First-principles data

kappa-Fe3AlC (space group Pm-3m)
functional: DFT-LDA
average DOS within approximately ±0.2 eV of the Fermi level: 1.008 states/eV per atom
spin polarization around the Fermi energy: -50.59 %
maximum spin magnetic moment on a single atom: 1.229 μ_B

zinc-blende CdS (space group F-43m)
functional: GW (G0W0@PBE)
calculated smallest direct gap: 1.938 eV
lab value: band gap 2.42 eV (sphalerite, 298 K)

VTiO4 (space group I-4m2), -3.6% uniaxial strain along [001], other dimensions held
functional: GGA-PBE
maximum spin magnetic moment on a single atom: 0.934 μ_B
ΔE vs. the undeformed cell: 8.088 meV/atom
axial stress under uniaxial loading (tensile positive): -6.051 GPa

Sn6Ni2Co (space group P-3m1)
functional: GGA-PBE
average DOS within approximately ±0.2 eV of the Fermi level: 0.458 states/eV per atom

LiRh4Au2Cd (space group Pmmm)
functional: DFT-LDA
average volume per atom: 14.6 Å^3/atom

CrTa2C3 (space group C2/m)
functional: GGA-PBEsol
formation energy per atom: -0.39 eV per atom

alpha-germanium telluride, -0.8% biaxial strain in the (11-20) plane
functional: DFT-LDA
average volume per atom: 25.8 Å^3/atom
lab value: unstrained GeTe (Fm-3m): volume 27.27 Å³/atom (diffraction)

HgF (space group I4/mmm)
functional: DFT-LDA
formation energy per atom: -1.28 eV per atom
lab value: formation enthalpy -246.2 kJ/mol (298 K)